First-principles data

DFT (LDA) gives monoclinic hafnium zirconium nitride Hf<sub>3</sub>ZrN (Cm) an E<sub>form</sub> of -0.86 eV per atom.
a hybrid's calculation of manganese's light (HSE06 ΔSCF on r2SCAN+U's structure, scaled to measurement) predicts that Mg4TeSe2S (P-4m2) has an E<sub>em</sub>(Mn²⁺) of 2.165 eV.
r2SCAN+rVV10 predicts that a (1 1 1)-oriented surface of cubic Y-Rh-Ag compound Y<sub>4</sub>RhAg (F-43m) has a surface formation energy of 1.19 J/m².
DFT (r2SCAN) predicts that a (1 0 0)-oriented surface of antiperovskite Mn<sub>3</sub>NSn has a surface formation energy of 0.92 J/m².